{"compound": "HfRu3N4", "space_group": "Pm-3m", "method": "SOGGA", "magnetic moment [μ_B/atom]": 0.3}
{"compound": "Ca3Al2As4", "space_group": "C2/c", "system": "+1.2% biaxial strain in the (010) plane", "method": "PET-MAD-S 1.6 (machine-learned potential)", "remark": "without LO-TO splitting", "highest optical phonon frequency at Γ [cm^-1]": 363}
{"compound": "In₂AlSbAs₂", "space_group": "Cm", "method": "HSE", "enthalpy of formation [eV per atom]": -0.4}
{"compound": "HfGeO₄", "space_group": "Cmmm", "method": "MS2", "computed energy gap [eV]": 1.9}
{"compound": "Pd₂CuAl₃", "space_group": "P3̄m1", "method": "EAM (force field)", "atomic volume [Å3/atom]": 15}
{"compound": "ScZn₃InO₆", "space_group": "R3m", "method": "r2SCAN+rVV10", "enthalpy of formation [eV per atom]": -2.2}
{"compound": "SnCdSe₂", "space_group": "P6₃mc", "method": "rVV10", "computed minimum direct energy gap [eV]": 0.519}
{"compound": "MgScPt", "space_group": "I4mm", "method": "HSE", "atomic volume [Å3/atom]": 19}
{"compound": "SrCu₂P₄", "space_group": "I4/mmm", "method": "r²SCAN", "mass density [g/cm^3]": 4.362, "mean nearest-neighbor separation [Å]": 2.393, "unit-cell parameter a [Å]": 6.688, "unit-cell parameter c [Å]": 5.763, "average Cu-site bond length (4 nearest neighbors) [Å]": 2.283}
{"compound": "WSeTe", "space_group": "Cm", "method": "r2SCAN+rVV10", "maximum phonon frequency at Γ (simulation cell) [cm^-1]": 284.6}
{"compound": "MnAl2Te4", "space_group": "I-42m", "system": "+3.38% shear strain between [001] and [110]", "method": "HSE", "magnetic moment [μ_B/atom]": 0.0}
{"compound": "TlSnI₃", "space_group": "R3̄", "method": "r2SCAN+rVV10", "B0 [GPa]": 16}
{"compound": "ZnPb2S3", "space_group": "Immm", "method": "LAK", "remark": "doubtful: it includes the strain energy of another functional's geometry", "enthalpy of formation [eV per atom]": -0.7}
{"compound": "Zr₂RuSi₂", "space_group": "P4/mbm", "method": "LDA", "remark": "doubtful: it includes the strain energy of another functional's geometry", "enthalpy of formation [eV per atom]": -1.0}
{"compound": "LiScCuAl", "space_group": "F-43m", "method": "GGA-PBEsol", "lowest zone-center optical phonon frequency (negative if imaginary) [cm^-1]": 196.7}
{"compound": "RuTaO₄", "space_group": "I4₁md", "method": "HSE", "remark": "doubtful", "computed energy gap [eV]": 1.5}
{"compound": "BaSr₂As₂", "space_group": "P3̄m1", "method": "HSE", "remark": "doubtful", "orientationally averaged effective hole mass (harmonic average) [m0]": 0.709}
{"compound": "InAlCl6", "space_group": "C2", "system": "+1% biaxial strain in the (001) plane", "method": "r2SCAN+D3(BJ)", "ΔE vs. the undeformed cell [meV/atom]": 1.181, "avg. in-plane stress (+ = tension) [GPa]": 0.762}
{"compound": "fergusonite YTaO₄", "space_group": "C2/c", "observed": "band gap = 5.0 eV (transmittance)", "method": "HSE", "computed minimum direct energy gap [eV]": 5.912}
{"compound": "LaInOTe₂", "space_group": "Pca2₁", "system": "constrained to the LaGaOTe₂ lattice", "method": "GGA-PBEsol", "mean nearest-neighbor separation [Å]": 2.597, "average In-site bond length (4 nearest neighbors) [Å]": 2.839}
{"compound": "MgVO3", "space_group": "Cmcm", "system": "-3% uniaxial strain along [001]", "method": "r2SCAN+SOC", "magnetic moment [μ_B/atom]": 0.2}
{"compound": "Mg2Cd3S5", "space_group": "Imm2", "system": "+2% biaxial strain in the (100) plane, other dimensions held", "method": "HISS", "computed energy gap [eV]": 3.0}
{"compound": "InGaAsBi", "space_group": "P3m1", "system": "on the lattice of InGaPBi", "method": "r²SCAN", "mean nearest-neighbor separation [Å]": 2.543, "average As-site bond length (4 nearest neighbors) [Å]": 2.582}
{"compound": "KTlSe₂", "space_group": "I4/mcm", "method": "PET-OMAD-S (machine-learned potential)", "atomic volume [Å3/atom]": 28}